PbMgSSe (space group R3m), R3m-ordered, unlike-pair fraction 50%
functional: DFT-HSE06
atomic volume: 23 A^3/atom

Ca8Te3SeF8 (space group C2/m)
functional: HSE12s
calculated electronic band gap: 2.5 eV

HoAs2O4I (space group P4/mmm)
functional: DFT-r2SCAN
DOS within ~0.2 eV of E_F: 0.053 states/eV per atom
near-E_F spin polarization: -0.02 %
maximum spin magnetic moment on a single atom: 3.885 μ_B

YCo3B2 (space group P6/mmm)
functional: OFR2
atomic volume: 11 A^3/atom
experiment: volume = 11.18 Å³/atom (diffraction)